When a neutral Sn-site vacancy in fluorite-type PtSn₂ (Sn-rich limit, 24-atom supercell) is calculated with r2SCAN (remark: doubtful), the defect formation energy is 0.64 eV.
We ran PBEsol on Mg on the Si site (next to 3 C) in Si₃C (R3m) (on 1 of 21 sublattice sites) and found that its density of states within about 0.4 eV of the Fermi energy is 0.193 states/eV per atom.
When a (110)-oriented surface of bcc Li (film 12.1 angstroms in thickness) is calculated with BLYP, the vacuum work function is 2.79 eV. Experiment gives Li (Im-3m) a work function of 2.93 eV.
We ran PET-OMat-S (machine-learned potential) on the (100) surface of Fe2Co4Ni (C2/m) (9.9 Å film) and found that its surface energy σ is 2.58 J/m².
We ran LDA on TiNbSi4 (F222) and found that its density of states within about 0.4 eV of the Fermi energy is 0.278 states/eV per atom.
When Ga on the B site in Mo₄FeCoB₄ (molybdenum iron cobalt boride) (P4/m) (25% Ga doping) is calculated with LAK, the density of states within about 0.4 eV of the Fermi energy is 0.496 states/eV per atom, the spin polarisation in the vicinity of the Fermi level is -0.50 %, the net magnetic moment of the simulation cell (spin only) is 4.169 Bohr magnetons and the largest atomic spin magnetic moment is 2.751 Bohr magnetons.
We ran LDA on the (0001) surface of hcp Cd (P63/mmc) (13.2 Å film) and found that its surface energy σ is 0.58 J/m². Experiment gives Cd (phase not stated) a mean surface energy of 0.67 J/m² (573 K).
We ran PBEsol on a (100)-oriented surface of In₃Al₂As₅ (indium aluminum arsenide) (Imm2) (film 4.2 angstroms in thickness) and found that its surface energy σ is 0.54 J/m².
When a 2D slab of Al₂TeSe (R3m) (1L) is calculated with LDA, the electron affinity (EA) is 3.84 eV.
We ran LDA on a (010)-oriented surface of Ta₂O₅ (tantalum oxide) (Cmmm) (film 12.9 angstroms in thickness) and found that its ionisation energy is 5.91 eV.
We ran MACE-MPA-0 (machine-learned potential) on Br on the S site in Mg₃S₂Se (C2/m) (in-plane biaxial strain of +2%, (11-20) orientation (pseudocubic {110}), 1-in-8 substitution) and found that its energy of substitution is 1.02 eV.
We ran r²SCAN0 on As on the Se site in Cd₂SSe (P3m1) (doped with 11.1% arsenic and biaxially strained by -2.4% in the (0001) plane) (remark: doubtful) and found that its computed widest band gap in the vicinity of the Fermi level is 1.346 eV.